DFT results

crystal, space group, theory, Debye temperature θ_D [K], expt.
CoPS3, C2/m, r2SCAN0, 291, -
rock salt columbium carbide, -, HSE06, 805, "Debye temperature 637 K (NaCl type, 298 K, diffraction, X-ray Debye-Waller factors)"
orthorhombic zinc monoantimonide, #61, HSEsol, 272, "Debye temperature 225 K (orthorhombic, 80 K)"
tetragonal zirconium silicon sulfide, #129, r2SCANh, 576, -
orthorhombic caesium thiocyanate, #62, r2SCANh, 145, "Debye temperature 132 K (from elastic constants, from room-temperature ultrasonic elastic constants)"
tetragonal BaMn2Sb2, #139, r2SCANh, 206, "Debye temperature 202 K (tetragonal ThCr2Si2-type, calorimetric, heat capacity)"
GdMnO3, Pnma, HSE06+D3, 492, "Debye temperature 474 K (orthorhombic, 300 K)"
rutile manganous fluoride, #136, HSEsol, 398, Debye temperature 393 K (from elastic constants)